Crystal; Space group; Case; Method; Volume [Å³/atom]; experiment
Cs2SnI2Cl2; Fmm2; -; r2SCAN+rVV10; 41.6; -
CeIr2B2C; I4/mmm; -; DFT (r2SCAN); 12.7; volume = 12.79 Å³/atom (diffraction)
Tl2PbTe2; R-3m; -; r2SCAN+rVV10; 35.1; -
NaNO3 (sodium nitrate); P6_3/m; -; DFT (r2SCAN); 12.9; NaNO3 (R-3c): volume = 12.69 Å³/atom (diffraction)
Li2TiSiO5 (lithium titanium silicate); P-1; -; DFT (r2SCAN); 9.9; -
γ′-gallium selenide; -; -; HSE06+D3; 23.8; GaSe (P63/mmc): volume = 24.13 Å³/atom (diffraction)
LiInSe2 (lithium indium diselenide); Pna2_1; -; DFT (r2SCAN); 26.4; -
BaCu3O4; P4/mmm; -; DFT (r2SCAN); 14.9; BaCu3O4 (Cmmm): volume = 14.80 Å³/atom (diffraction)
K2HfSe3; C2/m; ISPIN = 1; DFT (r2SCAN); 28.4; -
Li7Si2; C2/m; -; DFT (PBE); 15.1; -
AuRhO2; R-3m; -; DFT (r2SCAN); 12.7; -
KTaB2O6; Cm; -; DFT (r2SCAN); 13.8; -
VCoB; Pnma; -; DFT (PBE); 9.5; -
SrPtO3; R-3; -; DFT (r2SCAN); 14.1; -
MgAgAs; F-43m; -; hybrid DFT (HSE06); 20.8; volume = 20.25 Å³/atom (diffraction)
Ba2Pt2In; C2/c; -; DFT (r2SCAN); 27.6; -